Computed values

Compound  Symmetry  Case  Method  Remark  Result  experimental value
Ti3C2N  Immm  -  DFT (r2SCAN)  -  shear modulus 214 GPa; Young's modulus E 511 GPa  -
tetragonal LiMnO2  I41/amd  -  DFT (r2SCAN)  -  average volume per atom 9.2 Å3/atom  volume = 9.22 Å³/atom (diffraction)
CuV2O6 (copper(II) metavanadate)  P-1, no. 2  -  hybrid DFT (HSE06)  the magnetic order is undecided  magnetic moment 0.11 μ_B/atom  -
epsilon-zinc dihydroxide  -  -  r²SCAN+rVV10  -  formation energy from the elements -1.30 eV/atom  formation enthalpy = -641.9 kJ/mol (single crystal, 298 K)
RbRh5S8  C2/m, no. 12  -  hybrid DFT (HSE06)  -  average volume per atom 18.8 Å3/atom  -
CoZn3  P63/mmc  -  DFT (r2SCAN)  -  average volume per atom 12.8 Å3/atom  -
SrRuSi  P4/nmm, no. 129  -  DFT (r2SCAN)  -  formation energy from the elements -0.65 eV/atom  -
LaNi  Cmcm, no. 63  -  DFT (r2SCAN)  -  crystallographic density Dx 7.20 g/cc; E_compound − E_competing phases -18 meV/atom; DOS at the Fermi level 0.78 per eV per atom  -
Th2RuSi3  Imm2, no. 44  (110) face  DFT (r2SCAN)  -  electron work function 3.59 eV  -
La2FeGa10  I4/mmm  -  DFT (r2SCAN)  -  maximum local magnetic moment 2.33 Bohr magnetons; magnetization 0.00 T; absolute value of the spin polarization at EF 0.00 %; energy change from FM to the most stable non-FM ordering -28 meV per magnetic atom  -
PrTiGe  P4/nmm, no. 129  -  DFT (LDA)  -  bulk modulus 83 GPa  -
Cu2O3  R-3c  -  r²SCAN+U  -  bulk modulus 204 GPa  -
CaCo2Ge2  I4/mmm  -  DFT (r2SCAN)  -  average volume per atom 16.4 Å3/atom  -
AgMg2AlTe4  I-42m, no. 121  -  GW (G0W0 from r²SCAN)  -  calculated VBM–CBM gap 3.18 eV  -
Li4SeO5  C2/c, no. 15  -  G0W0 with the Bethe-Salpeter equation (from r²SCAN)  -  lowest zero-momentum exciton energy EX (G0W0/BSE) 5.05 eV; calculated exciton binding energy included in the optical gap 1.55 eV  -
anti-Ruddlesden-Popper Ca4Sb2O  -  (001) face  r²SCAN+rVV10  -  IP 3.83 eV  -
CuAsTe  Pbcn, no. 60  -  DFT (r2SCAN)  -  formation energy from the elements -0.06 eV/atom  -
Mg3NiO4  Pm-3m  -  r²SCAN+U  -  maximum local magnetic moment 1.65 Bohr magnetons; magnetization 0.00 T; energy change from FM to the most stable non-FM ordering -138.3 meV per magnetic atom  -
tetragonal Nb4N3  -  -  DFT-PBEsol  -  magnetic moment 0.00 μ_B/atom  -
MgMo2O4  Fd-3m, no. 227  u: 4.4, double counting: following, bands: r2scan, kelvin: 600  r²SCAN+DMFT at 600 K with U = 4.4 eV  -  relative DMFT spectral weight of the magnetic ions at the poorer gap edge (taken as 0 for no gap or a gap set by a wide band) 84 %  -
ZrCoSn  P-62m, no. 189  (10-11) face  DFT (r2SCAN)  -  surface formation energy 1.67 J m⁻²  -
ZnSe (zinc monoselenide)  -  -  the RPA on the bulk modulus (on r²SCAN's orbitals)  -  bulk modulus K calculated within the RPA 69.4 GPa  bulk modulus = 64.7 GPa (zincblende, low-temperature limit)
Ti3MoC4  R-3m, no. 166  -  r²SCAN+DMFT at 600 K with a fixed double counting, paramagnetic  -  DMFT gap in the paramagnetic phase 0.0 eV; ratio of the DMFT effective mass to the band mass 1.07; DMFT-calculated electronic heat capacity coefficient per f.u. 4.6 mJ/(mol K²); largest instantaneous local magnetic moment along one axis from DMFT 1.71 Bohr magnetons; largest long-lived local moment of the paramagnet along a single axis from dynamical mean-field theory 0.07 Bohr magnetons  -
Sr2(O2)F2  C2/m, no. 12  -  HSE06+D3  -  calculated minimum direct band gap 5.92 eV; crystallographic density Dx 4.43 g/cc; E_compound − E_competing phases 8 meV/atom  -
Zn5In2Te8  I-4m2  (211) surface  r²SCAN+rVV10  perhaps lowered by a distortion  surface formation energy 0.51 J m⁻²  -
Fe6GeB2  C2/m  double counting: fixed, bands: r2scan, kelvin: 600  r²SCAN+DMFT at 600 K with a fixed double counting  -  relative DMFT spectral weight of the magnetic ions at the poorer gap edge (taken as 0 for no gap or a gap set by a wide band) 0.00 %  -
Hf5Co  Cmcm, no. 63  (130) face, treated as non-magnetic  DFT (r2SCAN)  -  surface formation energy 1.99 J m⁻²  -
Sr2Al3Si  Pmm2, no. 25  (111) face  DFT (r2SCAN)  -  surface formation energy 0.84 J m⁻²  -
Ti5Sb  C2/m, no. 12  (310) face  DFT (r2SCAN)  -  electron work function 3.98 eV  -
Mg2Al4Si5O18  Cccm, no. 66  (100) face  DFT (r2SCAN)  perhaps lowered by a distortion  surface formation energy 1.61 J m⁻²  -
KReO4  P21/c  -  r²SCAN+rVV10  -  magnetic moment 0.00 μ_B/atom  -
scheelite-type barium tungsten oxide  -  -  a learned potential, at 300 K with vibrations, on a structure that the potential relaxed and DFT didn't  -  volume at 300 K from a machine-learned potential including vibrational effects 16.69 Å3/atom  -